PtTe in No. 166, point defect Pt(i)[0], in the tellurium-rich limit, using a cell of 28 atoms | GGA-PBEsol | ΔE_f 1.2 eV
Pb5S2Se3 (110) surface in No. 12, thickness t = 16.4 Å | r2SCAN+rVV10 (remark: doubtful: it includes the strain energy of another functional's geometry) | γ_surf 0.5 J m-2
Fe2LaSi2 in No. 139 | PET-OMat-S (machine-learned potential) | volume 16 Å^3/atom
NiAs-type ZrTe in P63/mmc, I substituting for Te, 1 in 18 | GGA-PBEsol (remark: doubtful: it includes the strain energy of another functional's geometry) | energy of substitution 0.9 eV
W4S7Te in No. 8, nanosheet, 1-layer | HSE06@PBE | theoretical direct band gap 2.342 eV
germanium carbide in No. 187, nanosheet, 1-layer | HSE06@PBE | theoretical E_gap 2.8 eV
Sn2ZnMg3Si2O12 in No. 146 | MACE-MPA-0+D3(BJ) (machine-learned potential) | elastic-constant Debye temperature T_D 594.5 K
dimanganese antimonide (100) surface in No. 129, thickness t = 5.8 Å | GGA-PBEsol (remark: not the ground state) | DOS within ~0.2 eV of E_F 0.916 states/eV per atom | spin polarization near E_F -13.65 % | maximum local spin moment 3.634 μ_B
Sc4InN5 in I4/mmm, (110) surface, 4.6 Å film | GGA-PBE | electron affinity 2.7 eV
TiIrO4 in Cmmm | MACE-MPA-0 (machine-learned potential) | compression modulus 207 GPa
costibite cobalt antimony sulfide in No. 31, point defect Bi(Sb), 1 out of 8 | GGA-PBE (remark: doubtful: it includes the strain energy of another functional's geometry) | energy of substitution 0.5 eV
hexagonal Gd2O3 in P-3m1, (0001) surface, 11.7 Å film | r²SCAN (remark: doubtful: it includes the strain energy of another functional's geometry) | γ_surf 0.9 J m-2
cristobalite-type boron phosphate, point defect Hg(B), 1 out of 8 | AM05 | total magnetization of the cell 1 μ_B | maximum local spin moment 0.186 μ_B
GaIn5P4As2 in No. 1, point defect V(P)[0] (site 2 of 4), calculated in a cell of 24 atoms | GGA-PBE (remark: doubtful) | total magnetization of the cell 0.140 μ_B | maximum local spin moment 0.008 μ_B
cotunnite-type CaH2 in Pnma, (010) surface, 7.1 Å film | PBE0@PBE | ionization potential 5.4 eV
cubic indium arsenide in No. 216 | r²SCAN | volume 28 Å^3/atom [experiment: volume = 27.79 Å³/atom (diffraction)]
Ru4Cu3Al3 in C2/m, (100) surface, 21.8 Å film | r²SCAN | vacuum work function 4.0 eV
GeSi2O6 in No. 15 | HSE06@PBE | theoretical E_gap 5.2 eV
rock-salt KCl in Fm-3m, (001) surface, 6.2 Å film | PBE+D3(BJ) | theoretical E_gap 5.0 eV [experiment: bulk KCl (Fm-3m): band gap = 8.5 eV]
AlGaInP3 in No. 44 | r²SCAN (remark: doubtful) | m_e* 0.37 m0
Li12Cl9I2Br in No. 12 | DFT-LDA | volume 17 Å^3/atom
In2SeS in No. 156, nanosheet, 2L | revPBE+D3(BJ) | ionization potential 5.7 eV
Hf2GeSi3 in No. 5 | GGA-PBE (remark: doubtful: it includes the strain energy of another functional's geometry) | formation energy from the elements -0.5 eV atom⁻¹
GeSi3 (11-20) surface in No. 160, H-terminated 5.8 Å slab | HSE06@PBE | ionization potential 5.2 eV